First-principles data

Task: estimate the hybrid DFT (HSE06) result for MgZrTa [Cmme] (remark: doubtful: it includes the strain energy of another functional's geometry).
Answer: formation energy per atom 0.08 eV atom⁻¹

Task: estimate the DFT (r2SCAN) result for HfGaAl2 [I4/mmm].
Answer: DOS within ~0.2 eV of E_F 0.269 states/eV per atom, mean Fermi speed 7.798 10⁵ m/s, direction-averaged Drude plasma frequency 5.219 eV, intraband plasma frequency ω_p (E ∥ ab) 5.421 eV, free-carrier plasma energy in the c direction 4.790 eV and ⟨ρλ⟩ (orientational average) 15.18 10⁻¹⁶ Ω m²

In experiments on PbSe (Fm-3m), the volume is 28.71 Å³/atom (diffraction).
Task: estimate the rVV10 result for PbSe (lead(II) selenide) [P4/nmm].
Answer: cell volume per atom 29.7 Å³/atom

Task: estimate the PET-OMat-S (machine-learned potential) result for Ag2RhCu [P4mm].
Answer: second-order elastic constant C44 57.50 GPa, Poisson's ratio (Hill) 0.353, longitudinal wave velocity of the polycrystalline aggregate 4.175 km s⁻¹, polycrystalline shear wave velocity 1.989 km s⁻¹ and elastic-constant Debye temperature T_D 268.1 K

Q: What does DFT-PBEsol give for PbSi5 [C2/m] (+2.4% biaxial strain in the (001) plane, other dimensions held) (remark: without LO-TO splitting)?
A: The highest Γ-point phonon frequency is 469 1/cm.

Q: What does evGW@r2SCAN give for BiScO3 (bismuth scandate) [R3c]?
A: The computed bandgap energy is 4.49 eV.

Task: estimate the DFT-PBEsol result for NaLiSn2F6 [R3].
Answer: elastic-constant Debye temperature T_D 174.7 K

Task: estimate the DFT-PBEsol result for Pt3Tl [Pm-3m].
Answer: cell volume per atom 16.4 Å³/atom

Q: What does r2SCAN+D3(BJ)-ATM give for β-indium monoselenide (+1% uniaxial strain along [1-100])?
A: The cell volume per atom is 30.0 Å³/atom.

Task: estimate the DFT-PBEsol result for RbCsTe [P4/nmm].
Answer: K_0 11 GPa

Task: estimate the DFT-PBEsol result for KRbLiVTe4 [I-4].
Answer: effective mass of electrons 1.08 m_0

Task: estimate the DFT (LDA) result for AlGa3N4 [P-43m] (remark: doubtful: it includes the strain energy of another functional's geometry).
Answer: energy of mixing ΔE_mix (reference states: AlN and GaN, both in space group F-43m) 1.042 meV per atom

Q: What does DFT (LDA) give for Pd2InHf [P4/mmm]?
A: The DOS within ~0.2 eV of E_F is 0.521 states/eV per atom and the mean Fermi speed is 4.149 10⁵ m/s.

In the lab, NiO (R-3m) shows an ordered moment of 1.8 μB (NaCl type, rhombohedrally distorted, for Ni).
Q: What does r2SCANh give for NiO (nickel(II) oxide) [R-3m]?
A: The largest local spin magnetic moment μ_spin is 1.673 Bohr magnetons.

Task: estimate the DFT (LDA) result for wurtzite cadmium(II) oxide (+4.5% biaxial strain in the (10-10) plane, other dimensions held).
Answer: ΔE vs. the undeformed cell 41.81 meV per atom and mean biaxial stress (tension positive) 8.627 GPa

Q: What does PET-MAD-S 1.6 (machine-learned potential) give for Zr3RhSi3Ge2 [P-62m]?
A: The lowest q = 0 optical phonon frequency ν_opt (minus sign if imaginary) is -27.62 1/cm.

Task: estimate the PET-MAD-S 1.6 (machine-learned potential) result for Y2Pt2Zn [Immm].
Answer: lowest q = 0 optical phonon frequency ν_opt (minus sign if imaginary) 84.72 1/cm

Q: What does DFT (r2SCAN) give for InAlBSb3 [Cm]?
A: The cell volume per atom is 27.5 Å³/atom.

Task: estimate the DFT (r2SCAN) result for LaBiSc2O6 [R3] (on the lattice of LaBiAl2O6).
Answer: computed direct gap E_g,dir 3.043 eV

Task: estimate the HSE12 result for HfPdGeSi [Pmn2_1].
Answer: cell volume per atom 17.3 Å³/atom

Q: What does DFT (r2SCAN) give for CaMgRh2N2 [P4/mmm] (remark: doubtful: the cell and its end members may not have kept one structure)?
A: The energy of mixing ΔE_mix (reference states: CaRhN and MgRhN, both in space group P4/mmm) is 90.76 meV per atom.

Q: What does MACE-MPA-0 (machine-learned potential) give for YMnPb [P6_3/mmc]?
A: The cell volume per atom is 23.3 Å³/atom.

Task: estimate the DFT-PBEsol result for TiCoAgCu [P4mm].
Answer: K_0 154 GPa

Task: estimate the PET-OMat-S (machine-learned potential) result for HfPdGe [P-6m2].
Answer: formation energy per atom -0.74 eV atom⁻¹